Calculated properties

- CoMoP [Pnma]: r2SCAN maximum local magnetic moment 0.38 μ_B, volume magnetization μ_0M 0.04 T, modulus of the electron spin polarization P(E_F) 38 %, energy of the lowest non-ferromagnetic order relative to the ferromagnetic state 3 meV per magnetic atom
- MoB2O6 [Cm]: r2SCAN+rVV10 enthalpy of formation -2.3 eV atom⁻¹
- RbPtTl [P63/mmc], no spin: r2SCAN ρ_calc 8.21 g/cm3, electronic density of states at the Fermi level N(E_F) 0.346 per eV per atom
- TaTlO2I2 [P4/mmm]: r2SCAN+rVV10 volume per atom 25 Å³/atom
- GaAsP2O8 [C2]: r2SCAN net spin moment 0.0 μ_B/atom
- NaAsF6 (sodium hexafluoroarsenate) [R-3]: PBE0 net spin moment 0.0 μ_B/atom
- K2TeO3 (potassium tellurite) [P6_3]: r2SCAN+rVV10 volume per atom 19 Å³/atom; vs observed: K2TeO3 (P-3): volume = 20.11 Å³/atom (diffraction)
- BaB2C6 [Fmm2]: r2SCAN ρ_calc 3.17 g/cm3, energy above the convex hull of competing phases -15 meV/atom, cohesive energy 6.93 eV atom⁻¹, electronic density of states at the Fermi level N(E_F) 0.03 per eV per atom
- Cu3Te2S [Amm2]: PBEsol net spin moment 0.0 μ_B/atom
- AlF3 (aluminum fluoride) [P6/mmm]: HSE06, on the structure from r2SCAN+rVV10, of the electrons alone, at long wavelengths n (HSE06) 1.328, birefringence at the HSE06 level 0.006; vs observed: AlF3 (R-3c): refractive index = 1.35 (at 500 nm)
- LiHCl2 [R-3m]: r2SCAN net spin moment 0.0 μ_B/atom
- YbTe (ytterbium telluride) [Fm-3m]: PBEsol, Reuss's bound at 300 K PBEsol Reuss bulk modulus K_R at 300 K 42.6 GPa; vs observed: bulk modulus = 46 GPa (powder, high-pressure X-ray diffraction)
- RbLiGeF6 [F-43m]: r2SCAN enthalpy of formation -2.9 eV atom⁻¹
- B1 calcium telluride: HSE06 net spin moment 0.0 μ_B/atom
- pyrite-type Ir3Te8 [R-3]: r2SCAN+rVV10 lowest plasma energy ħω_p over all polarisations 1.67 eV, solar absorption efficiency of a flat surface 54 %, second-highest principal plasma energy divided by the highest 1, mean absorption cross section per unit volume of a small sphere in water at wavelengths from 400 to 700 nm 7.7 μm² per μm³
- alpha-titanium aluminum carbide 312: anisotropic Eliashberg theory in PBEsol critical temperature within the anisotropic Migdal–Eliashberg formalism 0.0 K